Simulation summary

AuRh7 (No. 225); r2SCAN; density ρ: 13.44 g/cc; mean nearest-neighbor separation: 2.716 angstrom; a-axis length: 7.682 angstrom; average nearest-neighbor distance at the 12-coordinate Au site: 2.716 angstrom
Y3ScO6 (No. 146); HSE06; volume: 13.7 Å^3/atom
magnesium germanide (Mg2Ge) (No. 62), -0.8% biaxial strain in the (001) plane; CHGNet 0.3.0 (machine-learned potential); total energy per atom referenced to zero strain: 0.520 meV/atom; average in-plane stress (tensile positive): -0.511 GPa
ordered CoZnSn0.5Ge0.5 (No. 38); r2SCAN; formation energy from the elements: 0.02 eV atom⁻¹
GaAl3BAs5 (R3m), R3m order with 7% unlike pairs; HSE06; density ρ: 4.232 g/cc; mean nearest-neighbor separation: 2.338 angstrom; a-axis length: 3.892 angstrom; unit cell dimension c: 96.19 angstrom
Cu2InBSe4 (No. 42); r2SCAN; volume: 20.4 Å^3/atom
Ti5C2N3 (No. 71), -3% biaxial strain in the (001) plane; r2SCAN; density of states within about 0.2 eV of the Fermi energy: 0.336 states/eV per atom; total energy per atom referenced to zero strain: 36.64 meV/atom; average in-plane stress (tensile positive): -20.92 GPa
NbSn2S2Se4 (P3m1), +1.2% biaxial strain in the (0001) plane; SCAN+rVV10; density of states within about 0.2 eV of the Fermi energy: 0.590 states/eV per atom; total energy per atom referenced to zero strain: 3.448 meV/atom; average in-plane stress (tensile positive): 1.403 GPa
ordered Al0.75Ga0.25O (No. 5), -1% biaxial strain in the (001) plane; r2SCAN (remark: doubtful); electron effective mass m*: 0.85 m0
ordered Na0.5Rb0.5LaO2 (No. 187); MACE-MPA-0 (machine-learned potential); min. optical phonon freq. at Γ (imag. as negative): 28.17 1/cm
Cr6InP (Pm-3); SevenNet-l3i5 (machine-learned potential); polycrystalline longitudinal elastic wave velocity vl: 7.322 km/s; transverse acoustic velocity vT in polycrystalline form: 3.196 km/s; Debye temperature (elastic): 464.4 K
Mn2In3 (No. 83); PBEsol (remark: not the ground state); bulk elastic modulus: 72 GPa
C13H10N4O5 (C2); r2SCAN+D3(BJ) (remark: doubtful); electron effective mass m*: 3.88 m0
Na2Ag2GeSn (P-6m2); PBEsol+SOC (remark: without LO-TO splitting); highest-frequency Γ mode without LO–TO splitting: 225 1/cm
ordered In0.5Ga0.25Al0.25Sb0.5As0.5 (No. 8), +1.6% uniaxial strain along [001]; r2SCAN; d_max from Al to its first coordination shell: 2.766 angstrom; average transverse strain: -0.388 %
InCrO2 (No. 12), +1.5% biaxial strain in the (010) plane, other dimensions held; PBEsol; density of states within about 0.4 eV of the Fermi energy: 0.404 states/eV per atom; largest atomic spin magnetic moment: 2.649 μB; total energy per atom referenced to zero strain: 5.234 meV/atom; average in-plane stress (tensile positive): 4.408 GPa
RuAl2 (Cmcm); PET-OMat-S (machine-learned potential); Debye temperature (elastic): 515.5 K [experiment: RuAl2 (orthorhombic TiSi2 type, Fddd): Debye temperature 520 K (ceramic, from elastic constants, ultrasonic pulse echo)]
Na2ScTiO4 (No. 10); MACE-MPA-0 (machine-learned potential); bulk elastic modulus: 111 GPa
C40 VSi2 (P6222), +2% uniaxial strain along [0001]; PBEsol; density of states within about 0.2 eV of the Fermi energy: 0.621 states/eV per atom; total energy per atom referenced to zero strain: 6.672 meV/atom; axial stress under uniaxial loading (tensile positive): 8.158 GPa
h-tungsten(VI) oxide (No. 191); AM05; electron effective mass m*: 0.23 m0 [experiment: WO3 (P21/c): electron mass 0.9 m_e (298 K, approximate value)]
Co3Pt2Cu (No. 12), -2.25% biaxial strain in the (001) plane, other dimensions held; MACE-MPA-0 (machine-learned potential); total energy per atom referenced to zero strain: 20.95 meV/atom; average in-plane stress (tensile positive): -12.31 GPa
AgAl2Se4 (No. 111); MACE-MPA-0 (machine-learned potential); single-crystal elastic constant C44: 16.36 GPa; Poisson's ratio (Voigt–Reuss–Hill average): 0.268; polycrystalline longitudinal elastic wave velocity vl: 2.999 km/s; transverse acoustic velocity vT in polycrystalline form: 1.690 km/s; Debye temperature (elastic): 188.1 K
ZrW3CrN5 (No. 160); r2SCAN; formation energy from the elements: -0.45 eV atom⁻¹
Mo2CrNbN4 (No. 164); r2SCAN+rVV10; density of states within about 0.2 eV of the Fermi energy: 0.427 states/eV per atom